Within r2SCAN, AgZn2GaSe4 in I-42m (remark: without LO-TO splitting) is found to have a top zone-centre optical mode of 249 cm⁻¹.
Within HSE06, HfZr2B6 in P6/mmm (remark: without LO-TO splitting) is found to have a top zone-centre optical mode of 814 cm⁻¹.
As2 Au1 K4 Rb1 in R-3m was studied in PBEsol (remark: without LO-TO splitting), where its top zone-centre optical mode equals 196 cm⁻¹.
Within HISS, Ga1 Pt2 Sr1 Ti1 in I-4m2 (remark: without LO-TO splitting) is found to have a top zone-centre optical mode of 245 cm⁻¹.
TiInSeS in R3m (on the lattice of ZrInSeS) was studied in SevenNet-0 (machine-learned potential) (remark: without LO-TO splitting), where its top zone-centre optical mode equals 263 cm⁻¹.
Ba1 N2 in C2/c was studied in PET-OMat-S (machine-learned potential) (remark: without LO-TO splitting), where its top zone-centre optical mode equals 1586 cm⁻¹.
Within PBEsol, rock salt SrO (remark: without LO-TO splitting) is found to have a top zone-centre optical mode of 206 cm⁻¹. As measured, it has a highest zone-centre phonon of 224.2 cm⁻¹ (TO mode).
Within rVV10, CuAlTe2 in Pm (at 1 GPa) (remark: without LO-TO splitting) is found to have a top zone-centre optical mode of 326 cm⁻¹.
Mg1 S1 in P4₂/mnm (+2% biaxial strain in the (110) plane) was studied in r2SCAN (remark: without LO-TO splitting), where its top zone-centre optical mode equals 359 cm⁻¹. As measured, unstrained Mg1 S1 (Fm-3m) has a highest zone-centre phonon of 240 cm⁻¹ (infrared spectroscopy).
RbHS in P21/m was studied in r2SCAN (remark: without LO-TO splitting), where its top zone-centre optical mode equals 2657 cm⁻¹.
Within MACE-MPA-0 (machine-learned potential), I4 In1 Li2 Tl1 in P2/m (remark: without LO-TO splitting) is found to have a top zone-centre optical mode of 178 cm⁻¹.
Within MACE-MPA-0 (machine-learned potential), Cr1 Nb3 in Immm (remark: without LO-TO splitting) is found to have a top zone-centre optical mode of 214 cm⁻¹.
CdScAlSe3Te in P1 was studied in r2SCAN (remark: without LO-TO splitting), where its top zone-centre optical mode equals 358 cm⁻¹.
Within r2SCAN, Ba1 Hg1 Se2 in Amm2 (+2% uniaxial strain along [100], other dimensions held) (remark: without LO-TO splitting) is found to have a top zone-centre optical mode of 237 cm⁻¹.
Within MACE-MPA-0 (machine-learned potential), Fe1 Rh1 Si2 in P4/mmm (on the lattice of FeCoSi2) (remark: without LO-TO splitting) is found to have a top zone-centre optical mode of 502 cm⁻¹.
C1 Ge1 Si3 in R3m was studied in PET-OMat-S (machine-learned potential) (remark: without LO-TO splitting), where its top zone-centre optical mode equals 752 cm⁻¹.